Calculated properties

formula & space group & case & method & remark & result & lab value \\
\hline
GeHf2N4 & Pm & - & HSE06@PBE & - & computed min. direct gap 2.393 eV & - \\
TaBGe2 & R3m & - & GGA-PBEsol & - & D_calc 9.307 g/cm³; mean nearest-neighbor separation 2.371 angstrom; cell parameter a 3.186 angstrom; lattice constant c 20.52 angstrom; average nearest-neighbor distance at the 3-coordinate Ta site 2.275 angstrom & - \\
wurtzite InAs & P63mc & - & GGA-PBEsol & without LO-TO splitting & top zone-centre optical mode 210 1/cm & InAs (P63mc): highest zone-centre phonon = 217.2 cm⁻¹ (nanostructure, 78 K, Raman scattering) \\
ordered Sn0.125Ge0.875 & R3 & +3.6% equibiaxial strain in (0001), other strain components zero & GGA-PBE & - & mean nearest-neighbor separation 2.566 angstrom; distance from germanium to the closest atom in its first coordination shell 2.512 angstrom; maximum first-shell bond length around germanium 2.790 angstrom & - \\
Sn3Ge3Si6N16 & P1 & -0.75% biaxial strain in the (010) plane & GGA-PBEsol & - & electron effective mass 0.34 mₑ & - \\
simple cubic Sn & - & - & GGA-PBE & - & V/N 29 A^3/atom & Sn (I41/amd): volume = 27.05 Å³/atom (diffraction) \\
ordered In0.75Al0.25P & Pmm2 & - & PET-OMAD-S+D3(BJ) (machine-learned potential) & - & Debye characteristic temperature from elastic data 315.0 K & - \\
ZrCl4 (zirconium chloride) & P2/c & (010)-plane biaxial strain: +1.5% & PET-OMat-S+D3(BJ) (machine-learned potential) & - & E_strained − E_unstrained 0.981 meV/atom; mean in-plane stress σ∥ (positive = tensile) 0.362 GPa & - \\
In2Ga2SSe3 & P3m1 & - & PET-OMat-S+D3(BJ) (machine-learned potential) & - & VRH shear modulus G 16.37 GPa; Hill-averaged Young's modulus 41.72 GPa; stiffness matrix element C11 76.71 GPa; stiffness matrix element C12 25.43 GPa; stiffness matrix element C13 12.77 GPa; stiffness matrix element C33 40.50 GPa & - \\
CdAl2SnO6 (cadmium aluminum tin oxide) & P-6m2 & external pressure of 9 GPa & LDA & - & computed Eg 0.0 eV & - \\
YCoSi (yttrium cobalt silicide) & Pnma & - & GGA-PBE & - & formation energy from the elements -0.7 eV/atom & - \\
ordered WS1.5Se0.5 & - & ultrathin sheet, uniaxially strained by +2% along a shortest lattice vector & GGA-PBE & - & computed min. direct gap 1.640 eV & - \\
Fe & Fm-3m & - & LDA (VWN) & doubtful & density of states within about 0.2 eV of the Fermi energy 1.607 states/eV per atom; average electron speed at the Fermi level 3.805 10⁵ m/s; ħω_p (directional average) 8.582 eV; direction-averaged ρλ 3.067 10⁻¹⁶ Ω m² & Fe (Im-3m): plasma energy = 3.94 eV (from infrared Drude fit, optical) \\
WMoS2Se2 & P-3m1 & -1% uniaxial strain along [1-100] & GGA-PBEsol & - & computed Eg 0.5 eV & WMoS2Se2 (alloy, P63/mmc): optical gap = 1.74 eV (nanostructure, UV-Vis absorbance) \\
2H-AlN & - & (0001)-plane biaxial strain: -1.5% & LDA & - & lowest zone-centre optic mode frequency (negative when imaginary) 232.0 1/cm & - \\
GeBi2S2Te2 & - & ultrathin sheet, uniaxial strain of +1.6% in the sheet plane, transverse to the shortest primitive vector & PET-OMat-S (machine-learned potential) & without LO-TO splitting & top zone-centre optical mode 219 1/cm & - \\
CrIr3 intermetallic & Pm-3m & - & LDA & - & magnetic moment per atom 0.3 μB/atom & - \\
Cr4AlPbC2 & P-6m2 & - & PET-OMat-S (machine-learned potential) & - & VRH shear modulus G 45.15 GPa; Hill-averaged Young's modulus 120.7 GPa; stiffness matrix element C11 215.1 GPa; stiffness matrix element C12 71.93 GPa; stiffness matrix element C13 84.20 GPa; stiffness matrix element C33 199.0 GPa & - \\
beta-Zr & - & external pressure of 1 GPa & rSCAN & - & V/N 23 A^3/atom & Zr (Im-3m) at ambient pressure: volume = 23.72 Å³/atom (diffraction) \\
CoSn2 intermetallic & I4/mcm & +3% equibiaxial strain in (001), other strain components zero & GGA-PBEsol & - & lowest zone-centre optic mode frequency (negative when imaginary) 92.10 1/cm & - \\
GaAl2As3 (gallium aluminum arsenide) & P3m1 & - & GW (G0W0@PBE) & - & computed Eg 1.5 eV & - \\
L21 Rh2MnSn & - & - & WC & - & magnetic moment per atom 1.2 μB/atom & saturation moment per atom = 0.775 μB (L21, spontaneous magnetisation at 4.2 or 5 K) \\
ordered Ta0.5Nb0.5Al3 & C2/m & +1.6% strain applied along the [001] axis & r²SCAN & - & cell parameter a 14.30 angstrom; cell parameter along the b axis 3.821 angstrom; lattice constant c 9.505 angstrom; D_calc 5.711 g/cm³; mean nearest-neighbor separation 2.706 angstrom; distance from tantalum to the closest atom in its first coordination shell 2.711 angstrom & - \\
CdZnPt2F12 (cadmium zinc platinum fluoride) & P-1 & -4.5% equibiaxial strain in (001), other strain components zero & GGA-PBE & doubtful & hole eff. mass (directional harmonic avg.) 3.236 mₑ & - \\